HSE06+D3 gives Pt₂IBr₃ (Cc, monoclinic) a theoretical band gap of 2.14 eV.

HSEsol predicts that NaLiTe (Pnma, orthorhombic) has a theoretical band gap of 3.22 eV.

r2SCAN+rVV10 predicts that Lu₂Po₂Se (R-3m, rhombohedral) has a theoretical band gap of 0.35 eV.

r²SCAN gives ZrTi₃Rh₄ (Cmmm, orthorhombic) a theoretical band gap of 0.00 eV.

HSE06 gives RbSbF6 (Fm-3m) a theoretical band gap of 8.10 eV.

HSE06 gives BaSrHf2O6 (Imm2) a theoretical band gap of 5.51 eV.

HSE06 gives Na₅Cu₃Au₂O₁₀ (C2/m, monoclinic) a theoretical band gap of 2.37 eV.

DD-RSH-CAM with spin-orbit coupling predicts that CaCd₂AsP (P3m1, trigonal) has a theoretical band gap of 1.26 eV.

PBE predicts that ScSnS₂Cl (Pnma, orthorhombic) (spin-paired calculation) has a theoretical band gap of 1.98 eV.

r2SCAN+rVV10 gives Cs₂TlRhF₆ (Fm-3m, cubic) a theoretical band gap of 2.55 eV.

r²SCAN gives Ce₃PuO₈ (Cmmm, orthorhombic) a theoretical band gap of 0.96 eV.

DD-r2SCANH with spin-orbit coupling predicts that AgInSi₂As₄ (I-4, tetragonal) has a theoretical band gap of 0.87 eV.

HSE06 gives MgHfS2 (P63/mmc) a theoretical band gap of 0.74 eV.

HSE06 predicts that arsenious sulfide (As₂S₃) (C2, monoclinic) has a theoretical band gap of 2.01 eV. Experiment gives As2S3 (monoclinic alpha (orpiment), P21/c) a band gap of 2.7 eV (optical absorption).

HSE06 gives KLuCl₄ (P2/c, monoclinic) a theoretical band gap of 6.74 eV.

r2SCAN+rVV10 predicts that CuCl (P42/ncm) (no spin) has a theoretical band gap of 2.54 eV. In experiments on CuCl (γ, F-43m), the band gap is 3.39 eV.

HSE06 with spin-orbit coupling gives KBiO₂ (C2/c, monoclinic) a theoretical band gap of 2.83 eV.

r²SCAN predicts that Ta₃Co₅B₂ (P4/mbm, tetragonal) has a theoretical band gap of 0.00 eV.

PBE0 predicts that tetragonal YOF (P4/nmm) has a theoretical band gap of 7.42 eV. When YOF (R-3m) is measured, the band gap is 7.2 eV (powder).

PBE predicts that ErRh2Si (R-3m) (remark: 4f levels left out) has a theoretical band gap of 0.00 eV.

r²SCAN predicts that Y₂Rh₃Si₂ (Pbam, orthorhombic) has a theoretical band gap of 0.00 eV.

GW (G0W0 from r2SCAN) predicts that LiTlPo (Pnma, orthorhombic) (start: r²SCAN) has a theoretical band gap of 1.12 eV.

HSE06 gives zinc(II) iodide (ZnI₂) (I-42d, tetragonal) a theoretical band gap of 3.99 eV. Experiment gives ZnI2 (I41/acd) a band gap of 4.75 eV.

r²SCAN predicts that Cs₂HgPt₂Se₄ (Fmmm, orthorhombic) has a theoretical band gap of 0.60 eV.

HSE06 predicts that CsH (I4/m) has a theoretical band gap of 3.03 eV. Measurements on CsH (Fm-3m) find a band gap of 4.4 eV (at zero pressure).

HSEsol gives Cs2PdBr5 (I4mm) a theoretical band gap of 1.39 eV.

r2SCAN+rVV10 predicts that Cs₂NiBr₆ (Fm-3m, cubic) has a theoretical band gap of 0.30 eV.

r²SCAN predicts that α-tungsten(VI) chloride has a theoretical band gap of 1.93 eV.

PBE gives ScCoSi₃ (Cmmm, orthorhombic) a theoretical band gap of 0.00 eV.

r2SCAN+U predicts that Mn₇O₈ (P-42m, tetragonal) has a theoretical band gap of 0.61 eV.

r²SCAN gives Ag3F8 (P-1) a theoretical band gap of 0.71 eV.

GW (G0W0 from HSE06) predicts that Cs₂H₁₇ (Pmm2, orthorhombic) has a theoretical band gap of 5.75 eV.